Computed values

According to HSE06, Cs6Te2SeS (space group P3) has a computed band gap of 2.5 eV.
According to HSE06, Cd2ZnSSe2 (space group P3m1) has a computed band gap of 1.8 eV.
At the HSE06 level, Gd3ZrO (space group P-4m2) (-4.5% uniaxial strain along [001]) shows a computed band gap of 0.0 eV.
At the HISS+SOC level, Ca2MgAsSb (space group Cmc21) shows a computed band gap of 1.8 eV.
According to HSE03+SOC, TiW3 (space group P2/m) has a computed band gap of 0.0 eV.
At the LDA level, Zr3Se3S2Te (space group P1) shows a computed band gap of 0.2 eV.
At the BEEF-vdW level, Pt2Cu5Ni (space group I4/mmm) (+1% (100) biaxial strain) shows a computed band gap of 0.0 eV.
According to r2SCAN, MgCd2Zn4O7 (space group Cm) has a computed band gap of 1.3 eV.
At the r2SCAN level, TiNbSnC (space group P-3m1) shows a computed band gap of 0.0 eV.
According to HSE12, Pt2AuCu5 (space group I4/mmm) has a computed band gap of 0.0 eV.
At the r2SCAN+D4 level, Au2N2C2SO (space group Pm) (+3% biaxial strain in (001), no Poisson relaxation) shows a computed band gap of 2.2 eV.
According to DD-RSH-CAM, ordered Ga0.25Al0.75N (space group R-3m) has a computed band gap of 5.3 eV. In the lab, Ga0.25Al0.75N (alloy, P63mc) shows a band gap of 5.2 eV (film, doped, 295 K, photoluminescence).
At the vdW-DF2 level, CaCdZn2S4 (space group Amm2) shows a computed band gap of 1.3 eV.
At the PBEsol level, ScBi2SbS6 (space group P1) (uniaxial [001] strain of -1.2%) shows a computed band gap of 1.4 eV.
According to HISS, ordered Ba0.5Ca0.5As (space group P-6m2) has a computed band gap of 0.8 eV.
At the PBEsol0 level, Ti2Sn2Te3SSe4 (space group P1) (shear strain of +1.2% between the [010] and [001] directions) shows a computed band gap of 1.6 eV.
At the vdW-DF3-opt1 level, ordered In0.5Ga0.5Se (space group P3m1) (at 1 GPa) shows a computed band gap of 0.2 eV.
According to SCAN+rVV10, V2SiMoC4 (space group P3m1) (-1% (0001) biaxial strain) has a computed band gap of 0.0 eV.
According to HSE06, Pb3Hg2SSe4 (space group R3m) has a computed band gap of 0.8 eV.
According to LC-ωPBE, BaS2 (space group Immm) has a computed band gap of 7.3 eV. When BaS2 (C2/c) is measured, the optical gap is 2.7 eV (give or take 0.1, taken as an indirect gap, at room temperature, from a Tauc plot of transmittance, on a polycrystalline film).
At the HSE06 level, Ag7Sn (space group Fm-3m) shows a computed band gap of 0.0 eV.
At the PBEsol level, Ti2Pt2PbSi (space group P-4m2) shows a computed band gap of 0.8 eV.
According to r2SCAN0, Ag2Cu4AsPS8 (space group Pm) has a computed band gap of 2.7 eV.
According to HSE06+D3(BJ), In3GaSe2S2 (space group R3m) (+1% (0001) biaxial strain) has a computed band gap of 1.3 eV.
At the r2SCAN level, B1 TaC (shear strain of +2.25% between the [001] and [110] directions) shows a computed band gap of 0.0 eV.
At the MS0 level, MgCu (space group Cmcm) (with the lattice vectors of MgZn) shows a computed band gap of 0.0 eV.
According to r2SCAN+D3(BJ), YFI2 (space group P63/mmc) (+3% biaxial strain in (11-20), no Poisson relaxation) has a computed band gap of 3.1 eV.
At the PBE0 level, AlInWO6 (space group P312) (-1% (10-10) biaxial strain) shows a computed band gap of 4.4 eV.
At the r2SCAN+rVV10 level, AlFeB2O6 (space group R-3) (remark: not the ground state) shows a computed band gap of 1.8 eV.
At the evGW0@PBEsol level, ordered AlAs0.2Sb0.8 (space group I-4) (at 0.5 GPa) shows a computed band gap of 1.7 eV.
According to r2SCANh, TaAlF6 (space group Fm-3m) has a computed band gap of 4.2 eV.
According to HISS, Ba3Sc2Cu2O5Te2 (space group I4/mmm) has a computed band gap of 2.6 eV.